Simulation summary

rhombohedral SnSi$_4$C$_5$ (R3m), neutral missing C atom (v$_\text{C}$) (site 4 of 5), 30-atom cell, from the pure elements; GGA-PBEsol (remark: doubtful: it includes the strain energy of another functional's geometry); defect formation enthalpy ΔH$_f$: 4.13 eV
trigonal AlGa$_2$AsSb$_2$(11$\bar{2}$0) slab (P3m1), 6.4 Å film; GGA-PBE (remark: doubtful: it includes the strain energy of another functional's geometry); E$_{surf}$: 0.53 J m⁻²
stage-1 LiC$_6$, neutral N interstitial defect (N$_\text{i}$), 42-atom cell; GGA-PBE (remark: doubtful); mean density of states in a window of roughly ±0.4 eV centred on E$_F$: 0.176 states/eV per atom
Ti3Nb2CN4 (Cm); r²SCAN; lattice constant a: 10.15 angstrom; unit-cell parameter b: 3.061 angstrom; c: 7.516 angstrom
Sc2TiSiO7 (Cm), (010) surface, 13.0 Å film; HSE; theoretical bandgap energy: 5.64 eV
tetragonal calcium beryllium germanide CaBe$_2$Ge$_2$ (P4/nmm); GGA-PBEsol; lattice constant a: 3.997 angstrom; c: 9.805 angstrom; vs experiment: a = 4.02, c = 9.92 Å (diffraction)
orthorhombic zirconium dioxide(1 0 0) slab (Pca2$_1$), 10.6 Å film; GGA-PBEsol (remark: doubtful: it includes the strain energy of another functional's geometry); E$_{surf}$: 1.46 J m⁻²; vs experiment: ZrO2 (monoclinic, P21/c): mean surface energy = 1.9 J/m² (surface enthalpy, derived from calorimetric data)
InGaSb2, (11-20) film, about 9 Å thick; GGA-PBEsol; EA: 3.88 eV